When cadmium thiogermanate (Cc) is calculated with HSEsol, the ΔHf is -0.66 eV per atom. When manganese chromate (Cmcm) is calculated with r²SCAN+U, the volume per atom is 12.7 Å3/atom. In experiments on MnCrO4 (Cmcm), the volume is 12.84 Å³/atom (298 K, diffraction). When Sm2MgS4 (Fd-3m) is calculated with DFT (PBE), the decomposition energy (negative if stable) is 47 meV/atom. We ran r²SCAN+U on Li2Cr3WO8 (Cc) and found that its volume per atom is 10.0 Å3/atom.